{"compound": "SnAgSc2", "space_group": "#225", "method": "rev-vdW-DF2", "density of states within about 0.2 eV of the Fermi level [states/eV per atom]": 1.093, "mean Fermi velocity [10⁵ m/s]": 1.848}
{"compound": "In2SbTe", "space_group": "P4/mmm", "method": "LDA+SOC", "density of states within about 0.2 eV of the Fermi level [states/eV per atom]": 0.389, "mean Fermi velocity [10⁵ m/s]": 8.674}
{"compound": "Mg2LiCuV2O8", "space_group": "Amm2", "method": "DFT-r2SCAN", "static permittivity": 10.0}
{"compound": "SnLaN", "space_group": "#129", "method": "DFT-HSE06", "calculated band gap [eV]": 0.00}
{"compound": "baddeleyite-type NbNO", "space_group": "#14", "system": "biaxial ε∥ = +1%, (010) plane", "method": "DFT-r2SCAN", "lowest optical phonon at the zone centre (negative if imaginary) [cm⁻¹]": 153.8, "mean electronic relative permittivity": 9.341, "long-wavelength refractive index (mean over directions)": 3.056}
{"compound": "AgSbSe", "space_group": "Pmn21", "method": "DFT-HSE06", "density of states within about 0.2 eV of the Fermi level [states/eV per atom]": 0.282}
{"compound": "Ag2TlBiCl6", "space_group": "R3", "system": "+2% biaxial strain in the (0001) plane", "method": "DFT-r2SCAN", "remark": "without LO-TO splitting", "top optical phonon [cm-1]": 251}
{"compound": "SnCo", "space_group": "#63", "method": "DFT (LDA)", "volume [Å³/atom]": 16.0}
{"compound": "Ni2LaP2", "space_group": "#139", "method": "HSEsol+SOC", "calculated band gap [eV]": 0.00, "observed": "band gap 0 eV (metallic, no gap)"}
{"compound": "MoCs2F5", "space_group": "#123", "system": "biaxial ε∥ = -0.75%, (001) plane", "method": "r2SCAN+SOC", "remark": "not the ground state", "largest spin moment on one atom [μB]": 2.560, "largest orbital moment on one atom, in size [μB]": 0.060}
{"compound": "Al4CdSb4Te", "space_group": "#160", "method": "LAK", "remark": "doubtful", "mean electron mass [m_e]": 0.19}
{"compound": "HfZnN2", "space_group": "#156", "system": "uniaxial strain ε = +1.5% along [0001]", "method": "DFT-r2SCAN", "mean transverse strain [%]": -0.263}